First-principles data

Task: estimate the SOGGA result for W3Co2Al3 (space group P-62m, No. 189) (ε_biax = -2.4% in the (11-20) plane).
Answer: density of states within about 0.2 eV of the Fermi energy 0.634 states/eV per atom, strain-induced change in total energy 12.52 meV per atom and half-trace of the in-plane stress tensor (compression negative) -5.445 GPa

Task: estimate the PBEsol result for Nb3CrC2N2 (space group P3m1, No. 156).
Answer: density of states within about 0.2 eV of the Fermi energy 0.520 states/eV per atom, degree of spin polarisation around E_F 12.09 % and maximum site-projected spin moment 1.552 μ_B

Task: estimate the LDA result for LaLuAl2O6 (space group R32, No. 155).
Answer: atomic volume 10.2 Å3/atom

Task: estimate the HSE06 result for Ta2V2Si4As3P (space group I4mm, No. 107).
Answer: density of states within about 0.4 eV of the Fermi energy 0.168 states/eV per atom

Q: What does PBEsol+DMFT give for CuSc4MnSe8 (space group R3m, No. 160)?
A: The highest long-lived on-site d-electron moment in the paramagnetic (PM) phase is 4.156 μ_B and the largest instantaneous d-shell moment m_inst is 4.247 μ_B.

When UAs (Fm-3m) is measured, the volume is 23.96 Å³/atom (diffraction).
Task: estimate the HSE06 result for UAs (space group Fm-3m, No. 225) (remark: doubtful).
Answer: atomic volume 26.7 Å3/atom

Q: What does r²SCAN+D3(BJ) give for ZrTaSnS6 (space group Cm, No. 8) (ε_biax = -1% in the (001) plane)?
A: The atomic volume is 21.6 Å3/atom.

Q: What does r2SCAN give for Rb4IrO4 (space group C2/m, No. 12)?
A: The density is 5.132 g/cc, the average nearest-neighbor distance is 2.329 Å, the unit-cell parameter a is 9.687 Å, the b is 6.532 Å, the cell parameter along the c axis is 6.378 Å and the β angle of the conventional unit cell is 106.5 °.

Q: What does HSE06 give for Ga2Sc3N5 (space group C2/m, No. 12)?
A: The average of the 6 shortest interatomic distances from the Sc site is 2.218 Å.

Q: What does DD-r²SCANH give for Ba3SSe2 (space group Immm) (+3% shear strain between [001] and [100])?
A: The calculated band gap is 3.44 eV.

Q: What does TPSS give for Ni2AuZn (space group I4/mmm, No. 139) (ε_biax = -1.5% in the (001) plane)?
A: The calculated band gap is 0.00 eV.

Task: estimate the HSE06 result for D03 Fe3Si (-1.5% uniaxial strain parallel to [111]) (remark: doubtful).
Answer: strain-induced change in total energy -43.98 meV per atom and uniaxial stress (tension positive) 4.340 GPa

Task: estimate the LDA result for Pb2SeBr2 (space group R-3m) (-3.6% uniaxial strain along [1-100]).
Answer: calculated lowest direct band-gap energy E_dir 1.232 eV

In the lab, AgBiTe2 (P-3m1) shows a volume of 29.89 Å³/atom (diffraction).
Task: estimate the TM result for AgBiTe2 (space group I-42d, No. 122).
Answer: atomic volume 37.2 Å3/atom

Q: What does BEEF-vdW give for HgI (space group I4/mmm)?
A: The m_h* (harmonic average over directions) is 1.248 m₀.

When Ca2SnO4 (Pbam) is measured, the band gap is 5.05 eV.
Task: estimate the evGW0@r²SCAN result for Ca2SnO4 (space group I4/mmm, No. 139).
Answer: calculated band gap 5.16 eV

Task: estimate the r2SCAN result for SrMn2N3 (space group Cmcm, No. 63).
Answer: longest center-to-vertex distance in the Mn coordination polyhedron 1.888 Å

Q: What does HSE06 give for BaAg2MnTe4 (space group I222, No. 23)?
A: The density of states within about 0.2 eV of the Fermi energy is 0.247 states/eV per atom, the degree of spin polarisation around E_F is 54.26 % and the maximum site-projected spin moment is 4.122 μ_B.

Q: What does PBEsol give for Zr4Ni5Ag3Sn4 (space group P-43m, No. 215)?
A: The atomic volume is 16.6 Å3/atom.

Task: estimate the PBEsol result for Pd3Au (space group Cmmm, No. 65).
Answer: atomic volume 15.1 Å3/atom

Q: What does PBEsol give for Nb2Cu (space group I4/mcm, No. 140) (in the Nb2Pt lattice)?
A: The density of states within about 0.2 eV of the Fermi energy is 1.230 states/eV per atom.

Q: What does HSE06 give for Pb3Sn2S2Te3 (space group R3m, No. 160)?
A: The calculated lowest direct band-gap energy E_dir is 0.727 eV.

Q: What does HSE06+D3 give for C6H12Cl2HgN4Se3 (space group P-1, No. 2)?
A: The atomic volume is 13.7 Å3/atom.

Task: estimate the r²SCAN+rVV10 result for MoO3-II (space group P2_1/m, No. 11) (shear strain of +1.5% between the [100] and [010] directions) (remark: doubtful).
Answer: m_h* (harmonic average over directions) 1.704 m₀

Task: estimate the PBEsol result for RbLiSe (space group P4/nmm, No. 129) (uniaxial [100] strain of +2.4%, laterally clamped).
Answer: lowest q = 0 optical phonon frequency ν_opt (minus sign if imaginary) 65.57 cm-1, one-third of the trace of the high-frequency dielectric tensor 4.190 and direction-averaged n(0) 2.047

Q: What does PBEsol give for RbKAgAs (space group P21/m) (remark: doubtful)?
A: The m_h* (harmonic average over directions) is 2.600 m₀.

Task: estimate the r2SCAN result for CaMg (space group Pm-3m, No. 221).
Answer: density 1.706 g/cc, average nearest-neighbor distance 3.440 Å, unit-cell parameter a 3.972 Å and average of the 8 shortest interatomic distances from the Mg site 3.440 Å

Task: estimate the PBEsol result for Nb4Li3 (space group P6/mmm, No. 191).
Answer: E_form 0.43 eV/atom

Task: estimate the PBEsol result for LuSbO4 (space group I4_1/amd, No. 141) (in the LuVO4 lattice) (remark: doubtful: two programs disagree under PBEsol).
Answer: calculated lowest direct band-gap energy E_dir 2.409 eV

Task: estimate the HISS result for CuGa2Te4 (space group C2) (remark: doubtful: it includes the strain energy of another functional's geometry).
Answer: energy relative to the I-42m ordering 5.632 meV per atom

Q: What does PBEsol give for CsHg2InTe4 (space group I222)?
A: The calculated band gap is 1.25 eV.

Q: What does HSE03 give for GaAlBP3 (space group Cm, No. 8)?
A: The calculated lowest direct band-gap energy E_dir is 1.711 eV and the m_h* (harmonic average over directions) is 0.292 m₀.